Calculated properties

Within EV93, the (111) surface of EuTl3 [Pm-3m] (8.2 Å film) (remark: doubtful) is found to have a density of states N(E) averaged over approximately E_F ± 0.2 eV of 1.130 states/eV per atom.

Within r2SCAN meta-GGA, the point defect V_Zn (q = 0) (site 2 of 3) in Zn6Sr5 [No. 65] (33-atom cell) is found to have a density of states N(E) averaged over approximately E_F ± 0.4 eV of 0.809 states/eV per atom.

La2Mg5Ca [No. 12] was studied in HSE06 hybrid DFT, where its density of states N(E) averaged over approximately E_F ± 0.4 eV equals 0.657 states/eV per atom.

Ge3AsO4F3 [No. 146] was studied in rev-vdW-DF2, where its atomic volume equals 16.7 Å^3/atom.

The point defect P_O (site 2 of 2) in Ni4CaO8 [No. 166] (12.5% P) was studied in DFT (PBEsol), where its density of states N(E) averaged over approximately E_F ± 0.4 eV equals 0.445 states/eV per atom, its spin polarization near E_F equals 38.67 % and its cell spin magnetic moment equals 0.980 Bohr magnetons.

VRb2F2Cl4 [No. 12] was studied in r2SCAN meta-GGA, where its total magnetic moment per atom equals 0.11 μB/atom.

Ir3Hf2Mg [No. 123] was studied in MACE-MPA-0 (machine-learned potential) (remark: doubtful: it relaxed to a cell whose proportions differ from the given one's by over 8%), where its frequency of the lowest Γ-point optical mode (negative values denote imaginary frequencies) equals 63.58 cm⁻¹.

Within HSE06 hybrid DFT, a neutral Cu interstitial in Na5CuO2Te [P4/mmm] (36-atom cell, from the pure elements) (remark: doubtful: it includes the strain energy of another functional's geometry) is found to have a formation enthalpy of 2.21 eV.

Within r2SCAN meta-GGA, Se substituting for Br in Rb2PtBr2I4 [I4/mmm] (1 in 8) is found to have a substitution energy of 1.84 eV.

In4GaN5 [I-4] was studied in r2SCAN meta-GGA, where its a equals 7.732 angstrom and its cell parameter along the c axis equals 14.71 angstrom.

Within r2SCAN meta-GGA, a neutral Sc vacancy in ScAs [P63/mmc] (32-atom cell, Sc-rich) is found to have a formation enthalpy of 5.77 eV.

Within DFT (PBEsol), IrKF6 [No. 166] (remark: without LO-TO splitting) is found to have an ω_max(Γ) of 650 cm⁻¹.

The (100) surface of CaRuNiSi2 [I-4m2] (7.9 Å film) was studied in BLYP (remark: doubtful: it includes the strain energy of another functional's geometry), where its γ_surf equals 1.18 J/m².

The point defect Al_Ge in Pt2Ge [No. 139] (1 in 8) was studied in DFT-LDA (remark: doubtful: it includes the strain energy of another functional's geometry), where its substitution energy equals -1.19 eV.

A film, in (11-20) orientation, of Sn2CuAuPd (about 9 Å thick (on the ordered crystal's own axes)) was studied in HSEsol, where its electron work function equals 4.63 eV.

AlAu2Ti [No. 123] was studied in OFR2, where its density of states N(E) averaged over approximately E_F ± 0.2 eV equals 0.496 states/eV per atom, its average band velocity magnitude at E_F equals 5.763 10⁵ m/s, its spin polarization near E_F equals 18.31 % and its maximum site-projected spin moment equals 0.784 Bohr magnetons.

Within N12, Ga2PtRh2IrMn2 [No. 115] is found to have a density of states N(E) averaged over approximately E_F ± 0.4 eV of 0.403 states/eV per atom, a spin polarization near E_F of 25.20 % and a maximum site-projected spin moment of 3.502 Bohr magnetons.

Within r2SCAN+rVV10, 1T-NbSe2 is found to have an atomic volume of 22.1 Å^3/atom. As measured, NbSe2 (P-6m2) has a volume of 22.24 Å³/atom (diffraction).

Within HSE06 hybrid DFT, the point defect Si_O in RuO2 [No. 136] (1 in 16) is found to have a substitution energy of 5.71 eV.

A neutral Mo vacancy in HfMoSi4 [P4/mmm] (24-atom cell) was studied in r2SCAN meta-GGA, where its average outward relaxation of the first-neighbor shell around the defect equals -0.045 angstrom and its maximum host-atom displacement Δr_max equals 0.048 angstrom.

Within r2SCAN meta-GGA, the point defect P_S (site 2 of 3) in Pb8S7Se [No. 65] (1 in 14) is found to have an a of 8.439 angstrom, a lattice parameter b of 24.02 angstrom, a cell parameter along the c axis of 4.229 angstrom, an average distance from the dopant site to its 6 nearest neighbors of 2.923 angstrom and a ΔV_atom/V_atom of -0.828 %.

The point defect Ta_Sc (14-fold site) in Sc3Mg5 [No. 65] (1 in 12) was studied in optPBE-vdW, where its density of states N(E) averaged over approximately E_F ± 0.4 eV equals 0.865 states/eV per atom.

The point defect V_Na (q = 0) in AgNaF4 [No. 140] (24-atom cell) was studied in DFT (PBEsol) (remark: doubtful: the moment doesn't fit the electron count, so bands are partly filled on this k-mesh), where its cell spin magnetic moment equals 0.846 Bohr magnetons and its maximum site-projected spin moment equals 0.085 Bohr magnetons.

The point defect Fe_Ge in chalcopyrite CdGeP2 (1 in 8) was studied in DD-r2SCANH, where its calculated largest E_g near the Fermi energy equals 1.034 eV and its calculated ε(lowest unoccupied) − ε(highest occupied) equals 1.034 eV. Experiment gives undoped CdGeP2 (chalcopyrite, I-42d) a band gap of 1.72 eV (298 K, direct).

Within r2SCAN meta-GGA, the point defect V_Ge (q = 0) in SnGeSi6 [No. 25] (32-atom cell, from the pure elements) is found to have a formation enthalpy of 3.75 eV.

Within vdW-DF3-opt1, the point defect C_i (q = 0) in NiTa [No. 123] (32-atom cell) is found to have a density of states N(E) averaged over approximately E_F ± 0.4 eV of 0.874 states/eV per atom.

Within DFT (PBEsol), Au substituting for Ag in AgSnBi [F-43m] (12.5% Au) is found to have a density of states N(E) averaged over approximately E_F ± 0.4 eV of 0.386 states/eV per atom.

Within r2SCAN+rVV10, an atomically thin sheet of GeBi2S4 [No. 166] (2 layers) is found to have a mean nearest-neighbor separation of 2.720 angstrom, a vertical height h between the lowest and highest atoms of 22.30 angstrom and a mean interlayer distance of 12.56 angstrom.

Within HSE06 hybrid DFT, RhBa2 [No. 164] (remark: doubtful: it includes the strain energy of another functional's geometry) is found to have a ΔE_f of -0.25 eV atom⁻¹.

Within r2SCAN+rVV10, the point defect La_Zr in Mo2WZrS8 [No. 156] (1 in 4) is found to have a substitution energy of 2.34 eV.

The (110) surface of ScAuCuGa [F-43m] (6.7 Å film) was studied in r2SCAN meta-GGA, where its mean nearest-neighbor separation equals 2.665 angstrom, its separation of the film's two opposite outermost atomic planes equals 4.735 angstrom and its shortest interatomic distance equals 2.599 angstrom.

A neutral V-on-Ge antisite in V6IrGe [Pm-3] (32-atom cell) was studied in DFT (PBEsol), where its density of states N(E) averaged over approximately E_F ± 0.4 eV equals 0.974 states/eV per atom.